Crystal & Space group & System & Method & Remark & Result & observed \\
\hline
ScLa$_3$ & Imm2 & uniaxially strained by +2.4% along [010], zero transverse strain & PBEsol & - & avg. Fermi velocity v$_F$ 2.110 10⁵ m/s; E$_{strain}$ 3.268 meV atom⁻¹; uniaxial tensile stress (negative in compression) 1.426 GPa & - \\
CrCu$_2$Ca$_2$O$_5$ & Cmmm & - & PBE+U & - & maximum atom-resolved spin moment 3.510 μ_B & - \\
WN$_2$ & Fd$\bar{3}$m & - & PBE & - & V/N 26 Å3/atom & WN2 (R-3m): volume = 13.18 Å³/atom (diffraction) \\
2H-GaAs & - & - & B3LYP & - & calculated lowest direct bandgap 1.461 eV & GaAs (zincblende, F-43m): band gap = 1.43 eV \\
Nb$_2$SnSe$_6$ & - & two-dimensional (2D) nanosheet & PET-MAD-S 1.6 (machine-learned potential) & - & E$_{form}$ -0.7 eV atom⁻¹ & - \\
FeBa$_2$F$_6$ & Cmce & - & r²SCAN & - & net magnetic moment μ 0.0 Bohr magnetons per atom & - \\
Ti & Fm-3m & - & EAM (force field) & - & modulus of rigidity (Hill average) 34.01 GPa; E$_{VRH}$ 91.50 GPa; elastic stiffness coefficient c$_{11}$ 119.8 GPa; elastic stiffness coefficient c$_{12}$ 87.78 GPa; elastic stiffness coefficient c$_{44}$ 55.96 GPa & Ti (P63/mmc): Young's modulus = 110 GPa (approximate); Ti (α (hcp), P63/mmc): shear modulus = 44 GPa (293 K) \\
VPO$_5$ & P4/n & - & r²SCAN & doubtful: it includes the strain energy of another functional's geometry & relative total energy (C2/c phase taken as zero) -64.54 meV atom⁻¹ & - \\